Computed values

We ran PBEsol+DMFT on Pd substituting for Al in Zr3AlC2 MAX phase [P63/mmc] (1 in 6) and found that its maximum dynamically screened moment of a d shell in the paramagnetic state is 0.000 μB and its largest instantaneous d-shell magnetic moment is 0.738 μB. We ran r²SCAN on neutral v_Sb (next to 1 Al and 3 Ga) in monoclinic Ga4Al2P3Sb3 [#6] (24-atom host supercell, chemical potentials taken from the elemental phases) (remark: doubtful) and found that its formation energy is 2.89 eV. We ran HSE on neutral v_Ge (next to 4 Ni and 4 Pt) in orthorhombic Pt3Ni3Ge4 [#38] (30-atom host supercell, chemical potentials taken from the elemental phases) (remark: doubtful: it includes the strain energy of another functional's geometry) and found that its formation energy is 1.94 eV. We ran r²SCAN on neutral v_As (site 1 of 5) in monoclinic InGa2B2As5 [#8] (30-atom host supercell, chemical potentials taken from the elemental phases) and found that its formation energy is 0.50 eV. We ran r²SCAN on rock-salt MgSe [#225] and found that its computed width of the largest electronic gap close to E_F is 2.446 eV and its computed energy of the lowest unoccupied state relative to the highest occupied state is 2.446 eV. In experiments on MgSe (zinc blende, F-43m), the band gap is 4.05 eV (300 K). We ran r²SCAN on the (10-10) surface plane of hexagonal TiCrAs [#189] (22.7 Å thin film) (remark: doubtful) and found that its DOS within ~0.2 eV of E_F is 0.597 states/eV per atom, its spin polarization near the Fermi level is 27.94 % and its max. atomic spin moment m_s is 3.236 μB. We ran GGA-PBEsol on the (001) surface plane of tetragonal Ti4MoC4 [#87] (6.5 Å thin film) and found that its E_surf is 1.92 J/m2. When P substituting for Se (next to 3 Pd) in a sheet of PdSnSe3 (1 in 12) is calculated with TM, the vacuum work function is 5.20 eV. When KHoS2 [R-3m] is calculated with HLE16 (remark: not the ground state), the net magnetic moment μ is 1.00 μ_B/atom. When the (10-10) surface plane of hexagonal Nb3CN2 [#189] (8.9 Å thin film) is calculated with GGA-PBEsol, the DOS within ~0.2 eV of E_F is 0.579 states/eV per atom. When neutral v_At in monoclinic La2Cl5At [#6] (32-atom supercell) is calculated with LDA, the total spin moment per cell is 1 μB and the max. atomic spin moment m_s is 0.413 μB. We ran HSE06@PBE on hexagonal BiTeCl [#186] and found that its computed direct band gap is 1.771 eV. When it is measured, the band gap is 0.77 eV (an absorption edge that doping may raise slightly, at 5 K, by infrared transmission, on thin flakes). When the (100) surface plane of orthorhombic TiCoAl [#63] (7.7 Å thin film) is calculated with HSE, the DOS within ~0.2 eV of E_F is 0.249 states/eV per atom. We ran r²SCAN on triclinic TiRhPtPd [#2] and found that its cell length a is 3.822 Å, its cell parameter along the b axis is 3.868 Å, its lattice parameter c is 3.933 Å, its density ρ is 12.91 g/cm^3, its ⟨d_NN⟩ is 2.719 Å and its mean separation ⟨d⟩ between palladium and its 12 closest neighbors is 2.740 Å. When monoclinic Zr2Ti2TeSe4S3 [#6] is calculated with LDA (remark: doubtful: it includes the strain energy of another functional's geometry), the mixing energy relative to ZrTiSe2S2 and ZrTiTe2Se2 in the P2/m structure is 0.982 meV atom⁻¹. When neutral v_C in a sheet of Sc2CF2 (35-atom host supercell, chemical potentials taken from the elemental phases) is calculated with SevenNet-l3i5 (machine-learned potential), the formation energy is 2.41 eV.